* orthorhombic ordered In₀.₅Al₀.₅N in Pmm2: PET-OMAD-S (machine-learned potential) cell volume per atom 12.8 Å³/atom
* GaAl3Sb4 in R3m: DFT (PBEsol) cell volume per atom 29.0 Å³/atom
* CdMg3O4 in P-4m2: r2SCAN meta-GGA cell volume per atom 12.9 Å³/atom
* monoclinic GdSiO in C2/m: HSE06 hybrid DFT cell volume per atom 17.8 Å³/atom
* tetragonal HfBa₂S₂Se₂ in I4/mmm, +1.2% (001) biaxial strain: PET-OMat-S (machine-learned potential) cell volume per atom 29.8 Å³/atom
* L10 FeCo: HSE06 hybrid DFT (remark: doubtful) cell volume per atom 13.1 Å³/atom; vs measured: FeCo (Pm-3m): volume = 11.66 Å³/atom (diffraction)
* rhombohedral Al₃GaBP₅ in R3m, +2% (0001) biaxial strain: GFN1-xTB (tight binding) cell volume per atom 20.4 Å³/atom
* tetragonal AuMoV₂ in P4/mmm: PET-MAD-S 1.6 (machine-learned potential) cell volume per atom 14.8 Å³/atom
* orthorhombic TiHf₄Sc in Amm2: r2SCAN meta-GGA cell volume per atom 21.7 Å³/atom
* Ca4Bi6O13 in Amm2, at 5 GPa: MACE-MPA-0+D3(BJ) (machine-learned potential) cell volume per atom 15.1 Å³/atom
* orthorhombic ZrGeO₄ in Cmmm, P = 2 GPa: N12 cell volume per atom 10.8 Å³/atom; vs measured: ZrGeO4 (I41/a) at ambient pressure: volume = 10.41 Å³/atom (diffraction)
* CaF2-type NiSi₂, +2.25% (110) biaxial strain: r2SCAN meta-GGA cell volume per atom 13.4 Å³/atom; vs measured: unstrained NiSi2 (Fm-3m): volume = 13.17 Å³/atom (diffraction)
* tetragonal Fe₂Ca₂OS₂F₂ in I4/mmm: r2SCAN meta-GGA cell volume per atom 14.8 Å³/atom
* YScAu in I4mm: OFR2 cell volume per atom 23.6 Å³/atom
* tetragonal PtPd₃Co₄ in I4/mmm: DFT (PBEsol) cell volume per atom 12.8 Å³/atom
* trigonal SnTaZrS₆ in P3m1: rVV10 cell volume per atom 22.2 Å³/atom